First-principles data

According to HSE06+D3, CdAl2PoTe3 (P3m1) has a calculated bandgap of 0.56 eV.

According to DFT-r2SCAN, Ti2Cd2O (P-3m1) has a calculated bandgap of 0.00 eV.

At the DFT-HSE06 level, CaAl2Si2-type BaMg2As2 (P-3m1) shows a calculated bandgap of 1.68 eV.

According to DFT-HSE06, TlBeAsS3 (Cmce) has a calculated bandgap of 2.25 eV.

At the DFT-r2SCAN level, Ba3Nd8CdPd4O20 (I4) (remark: 4f levels left out) shows a calculated bandgap of 2.17 eV.

According to r2SCAN+rVV10, Li2HfCl6 (lithium hafnium chloride) (P-31m) has a calculated bandgap of 4.17 eV.

At the DD-r2SCANH with spin-orbit coupling level, TlScSe2 (R-3m) shows a calculated bandgap of 1.03 eV.

According to DD-r2SCANH with spin-orbit coupling, ilmenite-type CuVO3 (R-3) has a calculated bandgap of 0.98 eV.

At the r2SCAN+rVV10 level, BaBe2O3 (R-3m) shows a calculated bandgap of 4.29 eV.

At the r2SCAN+rVV10 level, Sc3BBi (Pm-3m) shows a calculated bandgap of 0.00 eV.

At the DFT-HSE06 level, Na3LuI6 (C2) shows a calculated bandgap of 4.54 eV.

At the DFT-r2SCAN level, CsRb3Nb4Cl24 (P2) shows a calculated bandgap of 2.55 eV.

According to DFT-HSE06, TlCuO (C2/m) has a calculated bandgap of 0.72 eV.

According to DFT-HSE06, Rb2SnCl4 (Fmm2) has a calculated bandgap of 3.35 eV.

According to DFT-HSE06, ZrMo2O8 (zirconium molybdate) (P-3m1) has a calculated bandgap of 4.62 eV.

At the DFT-PBE level, CsLi4Pt8 (P-6m2) shows a calculated bandgap of 0.00 eV.

According to DFT-r2SCAN, NpPuO6 (P-1) has a calculated bandgap of 0.67 eV.

According to DFT-HSE06, Cs2LiRhI6 (P-3m1) has a calculated bandgap of 2.00 eV.

At the DFT-HSE06 level, orthorhombic lithium magnesium nitride shows a calculated bandgap of 3.48 eV. In the lab, LiMgN (alloy, Fm-3m) shows a band gap of 3.2 eV (photoacoustic spectroscopy).

At the r2SCAN+rVV10 level, LuBiCl6 (R-3) shows a calculated bandgap of 4.00 eV.

At the DFT-HSE06 level, TlBi(AsO4)2 (I-4m2) shows a calculated bandgap of 2.36 eV.

According to r2SCAN+rVV10, LiBiCr2O8 (P3) (no spin) has a calculated bandgap of 2.41 eV.

At the DFT-HSE06 level, 1T-zirconium disulfide shows a calculated bandgap of 1.67 eV. Experimentally, ZrS2 (P-3m1) has a band gap of 1.68 eV (1T octahedral layered).

According to DD-RSH-CAM with spin-orbit coupling, ZnAl2Se4 (zinc aluminum selenide) (I-4) has a calculated bandgap of 3.77 eV. Experiment gives it a band gap of 3.52 eV (13 K, optical energy gap).